Within linear response in r2SCAN, Ge3Nd2Zn6 (P-62m) is found to have an electron-phonon coupling λ of 0.23. Within r2SCAN+U, CoNb2O8Ti (C2) is found to have a shear modulus of 82 GPa and a Young's modulus of 212 GPa. GaGe2LiN4 (Pc) was studied in r²SCAN, where its lattice thermal conductivity along a at 300 K by the Boltzmann equation in r2SCAN equals 62.78 W/(m K), its lattice thermal conductivity along b at 300 K by the Boltzmann equation in r2SCAN equals 61.65 W/(m K), its lattice thermal conductivity along c at 300 K by the Boltzmann equation in r2SCAN equals 69.18 W/(m K), its free path beyond which half of the heat is carried at 300 K by the Boltzmann equation in r2SCAN equals 305.5 nm, its mean lattice thermal conductivity with one isotope of each element at 300 K by the Boltzmann equation in r2SCAN equals 71.40 W/(m K) and its share of the heat-carrying phonons' scattering that is by four-phonon collisions at 300 K by the Boltzmann equation in r2SCAN equals 1.9 %. Within r2SCAN+rVV10, Ba2P6Pr7 (R-3m) is found to have a density of 5.04 g/cm³, an energy above competing phases of 25 meV/atom and a states at Fermi level of 0.43 per eV per atom. Within r2SCAN+rVV10, K3VO4 (potassium orthovanadate) (P2_13) is found to have a volume of 17 Å³ per atom. In the lab, K3VO4 (I-42m) shows a volume of 17.82 Å³/atom (diffraction). Within r2SCAN+rVV10, the (211) surface of Ra3SnO (Pm-3m) is found to have a work function of 2.1 eV. Within r²SCAN, Al3CuRh (P3m1) is found to have an energy of formation of -0.6 eV per atom. Within r²SCAN, BiF7Ti (001) (P2_1) is found to have an ionization potential of 9.6 eV. B2 MoTa was studied in r2SCAN, from the Fermi surface, where its mean plasma frequency equals 8.08 eV. MoO6W (001) (P-1) was studied in r2SCAN+U, where its surface energy equals 0.3 J/m². The (331) surface of VNiBe2 (Fm-3m) was studied in PBEsol, where its surface energy equals 2.6 J/m². ThB12 (Fm-3m) was studied in r²SCAN, where its logarithmic mean energy of the phonons that couple in r2SCAN equals 55.2 meV and its product of λ and the phonons' mean square energy in r2SCAN equals 1409 meV².